Task: estimate the revTPSS result for orthorhombic lead hafnate (space group Pbam).
Answer: bulk modulus 136 GPa
In the lab, it shows a bulk modulus of 142 GPa (orthorhombic perovskite).

Q: What does r²SCAN0 give for NaCrSi₂O₆ pyroxene?
A: The bulk modulus is 141 GPa.
Experiment gives it a bulk modulus of 127.5 GPa (single crystal, single-crystal X-ray P-V data to 9.28 GPa).

Q: What does PET-OMAD, Reuss's bound at 300 K, on a structure that the potential relaxed and DFT didn't give for tetragonal cadmium silicon phosphide (space group I4̄2d)?
A: The bulk modulus is 79 GPa.
In experiments on it, the bulk modulus is 97 GPa (chalcopyrite).

Task: estimate the r²SCAN+D4 result for orthorhombic samarium orthoaluminate.
Answer: bulk modulus 203 GPa
When it is measured, the bulk modulus is 198 GPa (perovskite, isotropic aggregate).

Q: What does PBEsol, Reuss's bound at 300 K, on the crystal relaxed again in that give for hexagonal V₂GeC (space group P6₃/mmc)?
A: The bulk modulus is 192 GPa.
Experiment gives it a bulk modulus of 165 GPa (MAX phase).

Task: estimate the vdW-DF2, Reuss's bound, as under hydrostatic pressure result for orthorhombic ferric oxychloride (space group Pmmn).
Answer: bulk modulus 29 GPa
Experimentally, it has a bulk modulus of 45 GPa (FeOCl type, 6 K, XRD equation of state).

Q: What does revPBE+D3 give for trigonal lithium strontium aluminum fluoride (space group P3̄1c)?
A: The bulk modulus is 58 GPa.

Q: What does rVV10 give for magnesite (MgCO3) (space group R-3c)?
A: The bulk modulus is 112 GPa.
As measured, MgCO3 (R-3c) has a bulk modulus of 114.7 GPa (Brillouin scattering).

Task: estimate the r²SCAN+D3 result for gamma-CuI (space group F-43m).
Answer: bulk modulus 47 GPa
As measured, it has a bulk modulus of 35.5 GPa.

Q: What does revPBE+D3 give for Li2B4O7 (space group I41cd)?
A: The bulk modulus is 42 GPa.

Q: What does AFQMC, under hydrostatic pressure give for zinc-blende InAs (space group F-43m) (on the r2SCAN+rVV10 structure) (remark: in a supercell of 8 atoms, carried to the infinite crystal by the RPA)?
A: The bulk modulus is 66 GPa.
In experiments on it, the bulk modulus is 60 GPa (zincblende).

Task: estimate the AFQMC, under hydrostatic pressure result for rutile magnesium fluoride (space group P4₂/mnm) (at the r²SCAN equilibrium geometry) (remark: in a supercell of 12 atoms, carried to the infinite crystal by the RPA).
Answer: bulk modulus 100 GPa
Measurements on it find a bulk modulus of 101 GPa (TiO2 type).

Task: estimate the RPA result for orthorhombic osmium diboride (at the r²SCAN equilibrium geometry).
Answer: bulk modulus 317 GPa
In the lab, OsB2 (Pmmn) shows a bulk modulus of 365 GPa.

Q: What does vdW-DF2 give for hcp Hf (space group P63/mmc)?
A: The bulk modulus is 104 GPa.
Measurements on it find a bulk modulus of 109 GPa (300 K).

Q: What does hybrid DFT (HSE06) give for rock-salt lead sulphide?
A: The bulk modulus is 58 GPa.
In experiments on it, the bulk modulus is 52.8 GPa.

Task: estimate the AM05 result for siderite (FeCO3) (space group R-3c).
Answer: bulk modulus 117 GPa
In the lab, it shows a bulk modulus of 117 GPa (siderite, 300 K).

Q: What does optB86b-vdW give for rutile titania?
A: The bulk modulus is 221 GPa.
Measurements on it find a bulk modulus of 215.5 GPa (rutile, adiabatic, ultrasonic).

Q: What does HSEsol give for tetragonal bismuth copper oxyselenide (space group P4/nmm)?
A: The bulk modulus is 95 GPa.
Experiment gives BiCuOSe (P4/nmm) a bulk modulus of 83 GPa (powder, synchrotron XRD in diamond anvil cell).

Task: estimate the DFT (PBEsol) result for cubic yttrium hexaboride (space group Pm3̄m).
Answer: bulk modulus 178 GPa
Measurements on YB6 (Pm-3m) find a bulk modulus of 165.9 GPa (cubic CaB6-type, 300 K, synchrotron X-ray diffraction in diamond anvil cell).

Task: estimate the DFT (PBEsol) result for bertrandite Be₄Si₂O₇(OH)₂.
Answer: bulk modulus 66 GPa
When it is measured, the bulk modulus is 70 GPa (bertrandite, single crystal, isothermal, static compression).

Task: estimate the rev-vdW-DF2, Reuss's bound, as under hydrostatic pressure result for rhombohedral potassium magnesium carbonate (space group R3̄m).
Answer: bulk modulus 53 GPa
In the lab, K2Mg(CO3)2 (R-3m) shows a bulk modulus of 57 GPa (single crystal, synchrotron single-crystal XRD in a diamond-anvil cell).

Q: What does r²SCAN, Reuss's bound, as under hydrostatic pressure give for rhombohedral manganese bismuth telluride (space group R3̄m)?
A: The bulk modulus is 20 GPa.

Q: What does optB88-vdW give for C15 ZrMo₂ (space group Fd3̄m)?
A: The bulk modulus is 193 GPa.
Measurements on ZrMo2 (Fd-3m) find a bulk modulus of 200.4 GPa (longitudinal and transverse sound velocities).

Q: What does r²SCAN+D3 give for sillenite bismuth silicon oxide?
A: The bulk modulus is 68 GPa.
As measured, Bi12SiO20 (I23) has a bulk modulus of 63 GPa (powder, synchrotron X-ray diffraction under pressure).